Calculated properties

## Pb3Mg3(TeO6)(PO4)2 in P321, #150
hybrid DFT (HSE06) results
calculated smallest direct gap: 4.96 eV
calculated electronic band gap Eg with SOC included: 4.48 eV
calculated spin-orbit-corrected direct band-gap energy: 4.71 eV
observed: band gap 4.96 eV (trigonal)

## RbBeCl3 in Cmc21, #36
hybrid DFT (HSE06) results
calculated smallest direct gap: 7.07 eV
calculated electronic band gap Eg with SOC included: 6.91 eV

## C18H14N2O6 in P-1, #2
r2SCAN+rVV10 results
calculated smallest direct gap: 1.43 eV

## CsThS2F in P21/m, #11
hybrid DFT (HSE06) results
calculated smallest direct gap: 3.90 eV
calculated electronic band gap Eg with SOC included: 3.88 eV
calculated spin-orbit-corrected direct band-gap energy: 3.88 eV

## K2Cr4O13 in Pc
DFT (r2SCAN) results
calculated smallest direct gap: 2.17 eV

## CdSbO2F in P21/m, #11
r2SCAN+rVV10 results
calculated smallest direct gap: 2.61 eV
calculated electronic band gap Eg with SOC included: 2.55 eV

## P2Te2O9 in Cc, #9
hybrid DFT (HSE06) results
calculated smallest direct gap: 5.07 eV
calculated electronic band gap Eg with SOC included: 4.92 eV
calculated spin-orbit-corrected direct band-gap energy: 4.94 eV
observed: band gap 4.3 eV

## Tl2BaNb2O7 in C2/m, #12
r2SCAN+rVV10 results
calculated smallest direct gap: 2.53 eV
calculated electronic band gap Eg with SOC included: 1.92 eV